{"formula": "cassiterite (SnO2)", "case": "at 4.5 GPa", "xc": "r2SCAN0", "computed band gap [eV]": 4.61, "experiment": "SnO2 (rutile, P42/mnm) at ambient pressure: band gap 3.8 eV (powder, UV-vis-NIR diffuse reflectance)"}
{"formula": "Zn2Au2MgSr", "sg": "P-3m1", "xc": "HSE", "bulk modulus [GPa]": 59}
{"formula": "BaSeSO6", "sg": "R3", "case": "+0.8% biaxial strain in the (0001) plane", "xc": "PET-OMAD-S+D3(BJ) (machine-learned potential)", "volume [Å³ per atom]": 22.6}
{"formula": "Ni2Ti", "sg": "Fd-3m", "xc": "MS1", "density of states within about 0.2 eV of the Fermi level [states/eV per atom]": 1.064}
{"formula": "Al6AgSr", "sg": "P4/mmm", "xc": "HISS+SOC", "density of states within about 0.2 eV of the Fermi level [states/eV per atom]": 0.240}
{"formula": "MgAlB4", "sg": "P6/mmm", "xc": "GGA-PBEsol", "formation energy [eV per atom]": -0.16}
{"formula": "ZnAuZr", "sg": "I4mm", "xc": "SevenNet-0 (machine-learned potential)", "remark": "doubtful: it relaxed to a cell whose proportions differ from the given one's by over 8%", "elastic constant C11 [GPa]": 121.9, "elastic constant C12 [GPa]": 128.2, "elastic constant C13 [GPa]": 117.6, "elastic constant C33 [GPa]": 147.7, "elastic constant C44 [GPa]": 22.12}
{"formula": "AlGa4In2N7", "sg": "Imm2", "xc": "r²SCAN", "hole mass (harmonic mean over directions) [m_e]": 0.453}
{"formula": "Ge2Si3", "sg": "P63/mmc", "xc": "HSE", "formation energy [eV per atom]": 0.46}
{"formula": "InAl3N4", "sg": "P3m1", "case": "at 8 GPa", "xc": "GGA-PBEsol", "lowest optical phonon at the zone centre (negative if imaginary) [cm⁻¹]": 91.12, "mean lattice thermal conductivity at 300 K [W/(m K)]": 99.19, "lattice thermal conductivity across the c axis at 300 K [W/(m K)]": 131.1, "lattice thermal conductivity along the c axis at 300 K [W/(m K)]": 35.39, "mean lattice thermal conductivity at 300 K with a single isotope of each element [W/(m K)]": 99.72}
{"formula": "Zn3BeS3Se", "sg": "R3m", "xc": "r²SCAN", "mean electron effective mass [electron masses]": 0.21}
{"formula": "BeMg3P2O", "sg": "P4/mmm", "xc": "MACE-MPA-0 (machine-learned potential)", "remark": "without LO-TO splitting", "highest zone-center phonon frequency [cm⁻¹]": 821}
{"formula": "Mn3VNb2", "sg": "P4/mmm", "xc": "MACE-MPA-0 (machine-learned potential)", "remark": "without LO-TO splitting", "highest zone-center phonon frequency [cm⁻¹]": 279}
{"formula": "CuBiO4", "sg": "Cmmm", "xc": "HISS", "remark": "doubtful: it relaxed to a cell whose proportions differ from the given one's by over 8%", "lowest optical phonon at the zone centre (negative if imaginary) [cm⁻¹]": -460.4}
{"formula": "WP", "sg": "P6_3/mmc", "case": "started as NiAs type", "xc": "PET-OMAD-S (machine-learned potential)", "formation energy [eV per atom]": -0.41}
{"formula": "Nb2CrMo3", "sg": "R-3m", "xc": "GGA-PBEsol", "bulk modulus [GPa]": 237}
{"formula": "RbKTl2BrCl3", "sg": "Pm", "xc": "HSE", "computed band gap [eV]": 4.49}
{"formula": "CuAuZr2", "sg": "Pmm2", "xc": "r²SCAN", "volume [Å³ per atom]": 18.6}
{"formula": "TlCsTe", "sg": "P3m1", "xc": "GGA-PBEsol", "mean electronic relative permittivity": 7.160, "long-wavelength refractive index (mean over directions)": 2.676}
{"formula": "Mg5CaAs4", "sg": "P-3m1", "xc": "r²SCAN", "lowest optical phonon at the zone centre (negative if imaginary) [cm⁻¹]": 63.23, "mean lattice thermal conductivity at 300 K [W/(m K)]": 2.290, "lattice thermal conductivity across the c axis at 300 K [W/(m K)]": 2.353, "lattice thermal conductivity along the c axis at 300 K [W/(m K)]": 2.166, "mean lattice thermal conductivity at 300 K with a single isotope of each element [W/(m K)]": 2.313}
{"formula": "AuCaRbS2", "sg": "Cmme", "xc": "HSE", "computed band gap [eV]": 3.26}
{"formula": "VMnInCl6", "sg": "P312", "xc": "LDA+U", "net magnetic moment [μB per atom]": 0.78}
{"formula": "Al3Pd3Ag", "sg": "Imm2", "xc": "r2SCAN+D3(BJ)", "density of states within about 0.4 eV of the Fermi level [states/eV per atom]": 0.330, "energy of mixing from Ag4Al3 and Pd4Al3 in the Immm structure [meV/atom]": -48.10}
{"formula": "SrHg2Ge2", "sg": "I4/mmm", "xc": "GGA-PBEsol", "formation energy [eV per atom]": -0.29}
{"formula": "Rb2Mg3SiAs4", "sg": "C222", "xc": "r²SCAN", "formation energy [eV per atom]": -0.70}
{"formula": "Zn2Sr2O2SeTe", "sg": "P3m1", "xc": "GGA-PBEsol", "remark": "doubtful", "mean electronic relative permittivity": 5.861, "mean lattice thermal conductivity at 300 K [W/(m K)]": 3.762, "lattice thermal conductivity across the c axis at 300 K [W/(m K)]": 4.738, "lattice thermal conductivity along the c axis at 300 K [W/(m K)]": 1.810, "mean lattice thermal conductivity at 300 K with a single isotope of each element [W/(m K)]": 3.815, "long-wavelength refractive index (mean over directions)": 2.421}
{"formula": "ZrPS", "sg": "P4/nmm", "xc": "optB86b-vdW", "volume [Å³ per atom]": 16.8}
{"formula": "CuAgTi", "sg": "I4mm", "xc": "HSE", "formation energy [eV per atom]": 0.03}
{"formula": "MoGeO2", "sg": "R-3m", "xc": "GGA-PBEsol", "remark": "without LO-TO splitting", "highest zone-center phonon frequency [cm⁻¹]": 599}
{"formula": "Ga5As2Sb3", "sg": "R3m", "xc": "GGA-PBEsol", "lowest optical phonon at the zone centre (negative if imaginary) [cm⁻¹]": 34.33}
{"formula": "TiNH", "sg": "F-43m", "xc": "PET-OMAD-S (machine-learned potential)", "lowest optical phonon at the zone centre (negative if imaginary) [cm⁻¹]": 382.0}
{"formula": "Sr2BeAs2", "sg": "Cmc21", "case": "on the lattice of Sr2BeP2", "xc": "HSE", "density of states within about 0.2 eV of the Fermi level [states/eV per atom]": 0.034}